Simulation summary

Be5Ti (P6/mmm) was studied in WC, where its calculated band-gap energy equals 0.00 eV.
ilmenite-type calcium stannate (-2% uniaxial strain parallel to [11-20]) was studied in r²SCAN+D3(BJ)-ATM, where its V/N equals 13.2 Å^3/atom. In the lab, unstrained CaSnO3 (R-3) shows a volume of 13.29 Å³/atom (diffraction).
Within HSE06+BSE, Sc<sub>2</sub>PbTiO<sub>6</sub> (R3, rhombohedral) is found to have an electron–hole binding energy of the lowest direct excitonic state of 0.600 eV, an energy of the lowest optically active exciton of 3.359 eV and a refractive index at λ = 589 nm from the Bethe–Salpeter equation of 2.467.
ZrFeNiSi<sub>2</sub> (I-4m2, tetragonal) was studied in hybrid DFT (HSE06), where its frequency of the lowest Γ-point optical mode (negative values denote imaginary frequencies) equals 163.1 cm^-1.
Al (aluminum) (Fm-3m, cubic) was studied in MEAM (force field), where its V/N equals 16.5 Å^3/atom. Measurements on it find a volume of 16.60 Å³/atom (diffraction).
Li<sub>2</sub>GaBTe<sub>4</sub> (I-4, tetragonal) was studied in MACE-MPA-0 (machine-learned potential), where its frequency of the lowest Γ-point optical mode (negative values denote imaginary frequencies) equals 51.95 cm^-1.
BeCdPo<sub>2</sub> (Pmn2<sub>1</sub>, orthorhombic) was studied in DFT (r2SCAN), where its frequency of the lowest Γ-point optical mode (negative values denote imaginary frequencies) equals 23.74 cm^-1.
Y<sub>3</sub>InN (Pm-3m, cubic) was studied in hybrid DFT (HSE06), where its Poisson's ratio from the Hill-averaged bulk and shear moduli equals 0.192, its longitudinal wave velocity of the polycrystalline aggregate equals 5.627 km s⁻¹, its polycrystalline transverse sound velocity equals 3.475 km s⁻¹ and its Debye temperature from elastic constants equals 406.4 K.